First-principles data

PBEsol+U gives the (010) surface plane of monoclinic AuCs₂CuO₂ (space group C2/m) (11.6 Å film) a calculated electronic band gap of 1.35 eV. r2SCAN gives trigonal AsIn₃NSb (space group P3m1) a calculated electronic band gap of 0.00 eV. PBE gives orthorhombic Si₈TaW₂Zr (space group C222) a calculated electronic band gap of 0.00 eV. HSE06@PBE predicts that trigonal BaO₉Sr₂Zr₃ (space group P3̄m1) has a calculated electronic band gap of 5.09 eV. r²SCAN+D3(BJ) predicts that a sheet of Hf4ZrSe10 (space group C2/m) (1 layer) has a calculated electronic band gap of 0.95 eV. PBE predicts that In4GaP3As2 (space group P1) (remark: doubtful: the gap is so narrow that the bands may be crossed or inverted) has a calculated electronic band gap of 0.06 eV. WC predicts that rhombohedral BeP₂Si (space group R3m) (remark: doubtful: the gap is so narrow that the bands may be crossed or inverted) has a calculated electronic band gap of 0.13 eV. PBEsol gives cubic BaO₃Ti a calculated electronic band gap of 1.79 eV. Experiment gives it a band gap of 3.41 eV (thermal gap from high-temperature equilibrium conductivity (above 600 C), conductivity minimum vs PO2). HSE06@PBE predicts that epsilon-InSe (space group P-6m2) has a calculated electronic band gap of 0.89 eV. As measured, it has a band gap of 1.31 eV (4 K, near-band-edge photoluminescence peak). RPBE gives the (11-20) surface of WTiC2 (space group R-3m) (9.1 Å film) a calculated electronic band gap of 0.00 eV. PBE predicts that the (010) surface plane of polar orthorhombic HfO₂ (space group Pca2₁) (10.1 Å film) has a calculated electronic band gap of 3.52 eV. Measurements on bulk HfO2 (phase not stated) find a band gap of 6.0 eV. HSE06@PBE predicts that monoclinic Ge₂N₄Si (space group P2₁/m) has a calculated electronic band gap of 4.40 eV.